First-principles data

MgNaAs (space group F4̄3m) was studied in PBEsol, where its volume equals 22.9 Å³/atom. When MgNaAs (P4/nmm) is measured, the volume is 23.18 Å³/atom (diffraction).
Within PBEsol+SOC, MoNbHfN₃ (space group P312) is found to have a density of states within about 0.4 eV of the Fermi level of 0.249 states/eV per atom.
Within LDA, AgLa₅S₈ (space group F4̄3m) is found to have a volume of 28.6 Å³/atom.
Within PET-OMAD-S (machine-learned potential), Mo₂Ti₃Nb₄ (space group P3̄m1) is found to have a lowest optical phonon at the zone centre (negative if imaginary) of 89.00 cm⁻¹.
Sr₂PCl (space group R3̄m) was studied in PBEsol, where its elastic constant C13 equals 20.52 GPa, its elastic constant C33 equals 45.14 GPa, its elastic constant C44 equals 20.25 GPa, its Poisson's ratio (Hill average) equals 0.244, its longitudinal speed of sound in a polycrystal equals 4.225 km/s and its transverse speed of sound in a polycrystal equals 2.459 km/s.
Within BEEF-vdW, ordered InSb₀.₇₅P₀.₂₅ (space group Cm) is found to have an elastic Debye temperature of 196.7 K.
Within HSE06, CrMo₂VO₆ (space group R3) (at 4 GPa) is found to have a calculated band gap of 0.00 eV.
AlGaO₃ (space group R3̄) was studied in PET-OMAD-S (machine-learned potential), where its volume equals 9.1 Å³/atom.
Within MACE-MPA-0 (machine-learned potential), ordered Ta₀.₅Nb₁.₅Ni (space group Amm2) is found to have a bulk modulus of 195 GPa.
Within r2SCAN, PtRb₂Se₂ (space group Immm) (on the lattice of Rb2PtS2) is found to have a calculated band gap of 1.27 eV.
Within r2SCAN+rVV10, Ta2HfVN4 (space group P4mm) is found to have a density of states within about 0.2 eV of the Fermi level of 0.458 states/eV per atom.
Within PET-OMAD-S (machine-learned potential), 2H-AlAgO₂ (+1% biaxial strain in the (0001) plane) is found to have a volume of 11.2 Å³/atom. Experimentally, unstrained AlAgO2 (P63/mmc) has a volume of 11.09 Å³/atom (diffraction).
YCaSe₂ (space group P4/mmm) was studied in revTPSS, where its volume equals 24.5 Å³/atom.
Ga₂PdCaGe (space group I4mm) was studied in r2SCAN, where its energy of formation equals -0.64 eV/atom.
Within r2SCAN, CdAg₂GeS₂Se₂ (space group Fmm2) (remark: doubtful) is found to have a hole mass (harmonic mean over directions) of 0.254 m_e.
In₄TaHf (space group P4/mmm) was studied in HSE06, where its bulk modulus equals 92 GPa.
Within PET-OMAD-S (machine-learned potential), Al₃Au₆Nb₂Ta (space group Cmmm) is found to have a lowest optical phonon at the zone centre (negative if imaginary) of 57.35 cm⁻¹.
Within DD-RSH-CAM, Cs2AuBr (space group P4/mmm) is found to have a calculated band gap of 3.16 eV.
Within PBEsol, Cu₃Ti₂ (space group C2/m) (remark: without LO-TO splitting) is found to have a top optical phonon of 298 cm-1.
Within PET-MAD-S 1.6 (machine-learned potential), Sn₂Pd (space group Pnnm) is found to have a lowest optical phonon at the zone centre (negative if imaginary) of 43.75 cm⁻¹.
HgZn7S8 (space group P3m1) was studied in PBEsol, where its hole mass (harmonic mean over directions) equals 0.535 m_e, its shear modulus (Hill average) equals 31.19 GPa, its Young's modulus (Hill average) equals 82.24 GPa, its elastic constant C11 equals 117.2 GPa and its elastic constant C12 equals 57.34 GPa.
Within HSE06, MoV₃N₄ (space group P6̄m2) is found to have a volume of 8.7 Å³/atom.
NiScC₂ (space group Amm2) (on the lattice of LaNiC2) was studied in r2SCAN, where its density of states within about 0.2 eV of the Fermi level equals 0.367 states/eV per atom and its mean Fermi velocity equals 3.399 10⁵ m/s.
Within PET-OMat-S (machine-learned potential), Pb₂ZnMgAs₄ (space group I4̄) (+2.4% uniaxial strain along [100], other dimensions held) is found to have an energy relative to the unstrained cell of 2.979 meV/atom and a uniaxial stress, positive in tension of 1.346 GPa.
ordered PbS₀.₂₅Te₀.₇₅ (space group C2/m) (+1.5% uniaxial strain along [010], other dimensions held) was studied in r2SCAN0, where its calculated band gap equals 1.89 eV.
Na2CaPbBr6 (space group R3) was studied in TASK (remark: doubtful), where its mean electron mass equals 2.17 m_e.
Within r2SCAN, Mg₄GeSe₃S₂ (space group Cm) is found to have a hole mass (harmonic mean over directions) of 0.194 m_e, a highest zone-centre vibration of the computed cell of 264.6 cm⁻¹ and an energy of mixing from Mg4GeS5 and Mg4GeSe5 in the I4 structure of 10.00 meV/atom.
Within HSE06, GaBaSr₂ (space group P4mm) (remark: without LO-TO splitting) is found to have a top optical phonon of 106 cm-1.
TaK₃SeTe₃ (space group R3m) (+2.4% uniaxial strain along [1-100]) was studied in HSE06, where its volume equals 38.7 Å³/atom.
Rb2NiBr5 (space group I4mm) was studied in SevenNet-l3i5 (machine-learned potential) (remark: without LO-TO splitting), where its top optical phonon equals 219 cm-1.
Within r2SCAN, KRbCs₂ClF₃ (space group Pm) is found to have a density of 3.630 g/cm³, a mean distance to the nearest neighbour of 2.833 Å, a lattice constant a of 7.353 Å, a lattice constant b of 4.266 Å, a lattice constant c of 7.408 Å and a β of the conventional cell of 108.1 °.
Within mBEEF, Ti₂ZrTaN₄ (space group Pmm2) (remark: doubtful: it includes the strain energy of another functional's geometry) is found to have an energy of formation of -1.54 eV/atom.